Simulation summary

Calculations on Mn3ZnSSe3 [Pm] with DFT (PBE) yield a cell volume per atom of 24.4 Å^3/atom.

Experiment gives Pt (Fm-3m) a volume of 15.09 Å³/atom (diffraction). Calculations on fcc Pt with vdW-DF-C09 yield a cell volume per atom of 15.1 Å^3/atom.

Measurements on ZnGeN2 (Pna21) find a volume of 11.40 Å³/atom (diffraction). Calculations on ZnGeN2 [P-6m2] with PBE+D3(BJ) yield a cell volume per atom of 12.9 Å^3/atom.

With DFT (PBEsol), we obtain for Bi2PbSnO6 [No. 148] a cell volume per atom of 16.2 Å^3/atom.

Calculations on CoAl [No. 166] ((0001) biaxial strain, ε = +1%) with DFT (PBEsol) yield a cell volume per atom of 12.1 Å^3/atom.

Calculations on BaSnS3 [P63/mmc] with MACE-MPA-0 (machine-learned potential) yield a cell volume per atom of 26.6 Å^3/atom.

Calculations on ordered CuIn0.5Ga0.5O2 [No. 164] (uniaxial [0001] strain of +1%) with DFT (PBEsol) yield a cell volume per atom of 12.3 Å^3/atom.

Calculations on Tm4CrSi [No. 124] with DFT (PBE) yield a cell volume per atom of 24.5 Å^3/atom.